{"formula": "TmFe4B", "sg": "P6/mmm", "xc": "the Hubbard-I limit (on PBEsol, with multiplets scaled to measurement)", "f ion's valence in the Hubbard-I limit": 3, "energy to bring an electron from the filled bands into the f shell, in the Hubbard-I limit [eV]": 2.7}